Compound & Symmetry & System & Theory & Atomic volume [Å3/atom] & lab value \\
\hline
YAs2O4Cl & #38 & - & r²SCAN+rVV10 & 15.6 & - \\
TlPb3S3F & #160 & - & r²SCAN+rVV10 & 24.9 & - \\
CdSb2S4 & #12 & - & r²SCAN+D4 & 27.1 & - \\
K2Ca(CO3)2 & #166 & - & r2SCAN & 13.7 & volume 13.83 Å³/atom (diffraction) \\
KVOF4 & #33 & - & r2SCAN & 15.4 & KVOF4 (P21/c): volume 14.67 Å³/atom (diffraction) \\
KCu4Se4 & #202 & - & r²SCAN+rVV10 & 22.4 & - \\
LiMn3N & #221 & - & r2SCAN & 12.5 & - \\
Cu2Zr2Te5 & #12 & NM calculation & r2SCAN & 28.4 & - \\
SrLaPt2Si2 & Imm2 & - & r2SCAN & 22.4 & - \\
V2O5 & #85 & - & r²SCAN+U+rVV10 & 12.1 & V2O5 (Pmmn): volume 12.80 Å³/atom (292 K, diffraction) \\
CaTl2 & P63/mmc & - & r²SCAN+rVV10 & 28.2 & - \\
Mg3Ga & #221 & - & r2SCAN & 20.1 & - \\
KGeTe & #63 & - & PBEsol & 35.8 & - \\
KInBr4 & #52 & - & r²SCAN+rVV10 & 34.5 & volume 35.49 Å³/atom (diffraction) \\
Mg2AlB6 & P6/mmm & - & r2SCAN & 9.1 & - \\
GaAlSb2 & #160 & - & r²SCAN+rVV10 & 28.8 & - \\